Q: What does PBE0-1/3 give for Sb2SO6 (space group C2/c) (biaxially strained by -0.75% in the (010) plane)?
A: The calculated lowest direct band-gap energy E_dir is 5.872 eV.

Task: estimate the PBEsol+D3(BJ) result for MgCd2S2Se (space group Imm2).
Answer: volume per atom 24.4 Å^3/atom

Q: What does HSE06 hybrid DFT give for BeZnGe2P2As2 (space group P1)?
A: The calculated lowest direct band-gap energy E_dir is 1.829 eV.

Experimentally, HAlO2 (Cmc21) has a formation enthalpy of -996.1 kJ/mol (calorimetry).
Q: What does r²SCAN+rVV10 give for HAlO2 (space group Cmc2_1)?
A: The heat of formation is -2.54 eV atom⁻¹.